DFT results

Compound, Symmetry, Case, Theory, Result, observed
MnCoB, "Ima2, orthorhombic", -, r2SCAN, volumetric mass density 7.465 g/cm^3; mean nearest-neighbour distance 2.146 Å; a 4.227 Å; cell parameter along the b axis 5.129 Å; unit cell dimension c 5.117 Å; mean separation ⟨d⟩ between manganese and its 15 closest neighbors 2.513 Å, -
NiPt₂Rh, "P4/mmm, tetragonal", -, r2SCAN, volumetric mass density 16.50 g/cm^3; mean nearest-neighbour distance 2.697 Å; mean separation ⟨d⟩ between nickel and its 12 closest neighbors 2.698 Å; mean separation ⟨d⟩ between platinum and its 12 closest neighbors 2.698 Å, -
BaScAuTe₃, "Cmcm, orthorhombic", -, HSE06, volumetric mass density 6.947 g/cm^3; mean nearest-neighbour distance 2.910 Å; a 4.387 Å; cell parameter along the b axis 14.86 Å; unit cell dimension c 11.18 Å; avg. NN distance at the Sc site (6 neighbors) 3.001 Å, -
CsAgH₄N₂, "Pm, monoclinic", -, PBEsol, "volumetric mass density 4.212 g/cm^3; mean nearest-neighbour distance 1.430 Å; a 4.972 Å; cell parameter along the b axis 3.667 Å; unit cell dimension c 6.014 Å; ∠(a, c) of the conventional cell 101.2 deg", -
TiV₂C₂, "C2/m, monoclinic", -, r2SCAN, volumetric mass density 5.221 g/cm^3; mean nearest-neighbour distance 2.033 Å; mean separation ⟨d⟩ between vanadium and its 4 closest neighbors 2.012 Å, -
ordered PbZnSe₀.₅S₀.₅Te, "Pm, monoclinic", -, HSE06, "volumetric mass density 6.502 g/cm^3; mean nearest-neighbour distance 2.595 Å; a 7.285 Å; cell parameter along the b axis 4.223 Å; unit cell dimension c 7.565 Å; ∠(a, c) of the conventional cell 90.62 deg", -
Sr₃MgO, "Pm3̄m, cubic", -, r2SCAN, volumetric mass density 3.369 g/cm^3; mean nearest-neighbour distance 2.873 Å; a 5.306 Å; mean separation ⟨d⟩ between strontium and its 2 closest neighbors 2.653 Å, -
In₅N₂PSbAs, "Cm, monoclinic", -, r2SCAN, "volumetric mass density 6.026 g/cm^3; mean nearest-neighbour distance 2.363 Å; a 13.33 Å; cell parameter along the b axis 4.012 Å; unit cell dimension c 9.911 Å; ∠(a, c) of the conventional cell 120.4 deg", -
CdAlSiN₃, "P2₁, monoclinic", -, HSE06, "volumetric mass density 5.136 g/cm^3; mean nearest-neighbour distance 1.845 Å; a 5.557 Å; cell parameter along the b axis 5.050 Å; unit cell dimension c 5.566 Å; ∠(a, c) of the conventional cell 119.9 deg", -
AgNb₃O₈, "C2/c, monoclinic", -, HSE06, "volumetric mass density 5.656 g/cm^3; mean nearest-neighbour distance 1.901 Å; a 9.745 Å; cell parameter along the b axis 12.00 Å; unit cell dimension c 5.168 Å; ∠(a, c) of the conventional cell 90.97 deg", -
ordered Hf₀.₅Zr₀.₅SSe, "C2/m, monoclinic", -, r²SCAN+rVV10, "volumetric mass density 5.630 g/cm^3; mean nearest-neighbour distance 2.594 Å; a 13.69 Å; cell parameter along the b axis 3.703 Å; unit cell dimension c 6.424 Å; ∠(a, c) of the conventional cell 117.0 deg", -
SrTiF₅, "C2/c, monoclinic", under 4.5 GPa pressure, r2SCAN, volumetric mass density 4.196 g/cm^3; mean nearest-neighbour distance 2.006 Å; shortest Sr nearest-neighbour distance 2.400 Å; longest center-to-vertex distance in the Sr coordination polyhedron 2.576 Å; volumetric strain -21.12 %, -
Nb₂CuSn, "P4/mmm, tetragonal", -, r2SCAN, volumetric mass density 8.915 g/cm^3; mean nearest-neighbour distance 2.793 Å; a 3.951 Å; unit cell dimension c 4.393 Å; avg. NN distance at the Nb site (12 neighbors) 2.901 Å, -
ordered W₀.₂₅Mo₀.₇₅, "P4/nmm, tetragonal", -, r2SCAN, volumetric mass density 12.46 g/cm^3; mean nearest-neighbour distance 2.732 Å; a 3.156 Å; unit cell dimension c 12.62 Å; avg. NN distance at the W site (8 neighbors) 2.734 Å, -
double perovskite Sr₂AlNbO₆, -, biaxially strained by +0.5% in the (110) plane, r2SCAN, volumetric mass density 5.463 g/cm^3; mean nearest-neighbour distance 2.089 Å; shortest Nb nearest-neighbour distance 1.984 Å; longest center-to-vertex distance in the Nb coordination polyhedron 1.988 Å; relative change in the (110) interplanar spacing -0.296 %, -
Zn₂SnTe₂Se₂, "P2, monoclinic", -, r2SCAN, "volumetric mass density 5.429 g/cm^3; mean nearest-neighbour distance 2.543 Å; a 5.846 Å; cell parameter along the b axis 5.840 Å; unit cell dimension c 5.940 Å; ∠(a, c) of the conventional cell 92.05 deg", -
ordered MgS₀.₅Te₀.₅, "R3̄m, rhombohedral", -, r2SCAN, volumetric mass density 3.963 g/cm^3; mean nearest-neighbour distance 2.772 Å; a 3.950 Å; unit cell dimension c 38.74 Å; avg. NN distance at the Mg site (6 neighbors) 2.797 Å, -
ordered Si₀.₂₅Ge₀.₇₅N, "Pm, monoclinic", -, r2SCAN, "volumetric mass density 4.491 g/cm^3; mean nearest-neighbour distance 1.799 Å; a 4.874 Å; cell parameter along the b axis 3.013 Å; unit cell dimension c 7.605 Å; ∠(a, c) of the conventional cell 90.40 deg", -
Ta₃Mg, "P4/mmm, tetragonal", -, r2SCAN, volumetric mass density 12.69 g/cm^3; mean nearest-neighbour distance 2.851 Å; a 3.382 Å; unit cell dimension c 6.489 Å; avg. NN distance at the Mg site (14 neighbors) 3.129 Å, -
MgAgP, "P4/nmm, tetragonal", -, r2SCAN, volumetric mass density 5.128 g/cm^3; mean nearest-neighbour distance 2.613 Å; a 3.957 Å; unit cell dimension c 6.747 Å; avg. NN distance at the Ag site (12 neighbors) 2.856 Å, -
Sb₂Se₅, "Fdd2, orthorhombic", -, PBEsol, volumetric mass density 3.946 g/cm^3; mean nearest-neighbour distance 2.499 Å; a 13.34 Å; cell parameter along the b axis 30.08 Å; unit cell dimension c 5.357 Å; avg. NN distance at the Sb site (3 neighbors) 2.634 Å, -
HfMn₄Zn, "F4̄3m, cubic", -, r2SCAN, volumetric mass density 10.09 g/cm^3; mean nearest-neighbour distance 2.504 Å; a 6.733 Å; mean separation ⟨d⟩ between manganese and its 6 closest neighbors 2.380 Å, -
CoPtAl5, Cm, -, r2SCAN, "volumetric mass density 6.493 g/cm^3; mean nearest-neighbour distance 2.533 Å; a 8.803 Å; cell parameter along the b axis 2.797 Å; unit cell dimension c 8.095 Å; ∠(a, c) of the conventional cell 93.36 deg", -
Rb₂H₂S, "C2/c, monoclinic", -, r2SCAN, "volumetric mass density 2.890 g/cm^3; mean nearest-neighbour distance 2.229 Å; a 9.675 Å; cell parameter along the b axis 5.468 Å; unit cell dimension c 9.539 Å; ∠(a, c) of the conventional cell 111.0 deg", -
Sc₂GaC, "R3m, rhombohedral", -, r2SCAN, volumetric mass density 4.159 g/cm^3; mean nearest-neighbour distance 2.464 Å; a 3.291 Å; unit cell dimension c 21.91 Å; avg. NN distance at the Sc site (3 neighbors) 2.269 Å, -
ordered In₀.₅Ga₀.₂₅Al₀.₂₅Sb₀.₇₅As₀.₂₅, "P1, triclinic", -, HSE06, volumetric mass density 5.266 g/cm^3; mean nearest-neighbour distance 2.599 Å; a 6.240 Å; cell parameter along the b axis 6.242 Å; unit cell dimension c 7.598 Å; mean separation ⟨d⟩ between arsenic and its 4 closest neighbors 2.582 Å, -
Ba₂In₂O₅, "P4/mmm, tetragonal", -, r2SCAN, volumetric mass density 6.529 g/cm^3; mean nearest-neighbour distance 2.274 Å; a 4.217 Å; unit cell dimension c 8.357 Å; avg. NN distance at the In site (5 neighbors) 2.118 Å, -
LiHg2TlSe3S, Cm, -, r2SCAN, "volumetric mass density 6.658 g/cm^3; mean nearest-neighbour distance 2.530 Å; a 8.553 Å; cell parameter along the b axis 8.526 Å; unit cell dimension c 7.379 Å; ∠(a, c) of the conventional cell 125.2 deg", -
Ba2Zn2SiGe, P-6m2, -, r2SCAN, volumetric mass density 5.137 g/cm^3; mean nearest-neighbour distance 2.861 Å; a 4.388 Å; unit cell dimension c 9.812 Å; avg. NN distance at the Ge site (3 neighbors) 2.533 Å, -
ErSi₂, "I4₁/amd, tetragonal", -, PBEsol, volumetric mass density 6.839 g/cm^3; mean nearest-neighbour distance 2.533 Å; a 3.959 Å; unit cell dimension c 13.85 Å; avg. NN distance at the Er site (12 neighbors) 3.032 Å, "a = 3.937, c = 13.616 Å; ErSi2 (P6/mmm): density 7.257 g/cm³ (X-ray)"
ordered ZrTiSi₀.₂₅Ge₀.₇₅, "I4mm, tetragonal", -, r2SCAN, volumetric mass density 6.166 g/cm^3; mean nearest-neighbour distance 2.728 Å; a 5.408 Å; unit cell dimension c 14.78 Å; mean separation ⟨d⟩ between silicon and its 9 closest neighbors 2.749 Å; mean separation ⟨d⟩ between germanium and its 9 closest neighbors 2.766 Å, -
BaGaBi, P3m1, -, r2SCAN, volumetric mass density 6.766 g/cm^3; mean nearest-neighbour distance 3.053 Å; a 4.697 Å; unit cell dimension c 5.345 Å; avg. NN distance at the Bi site (3 neighbors) 2.929 Å, -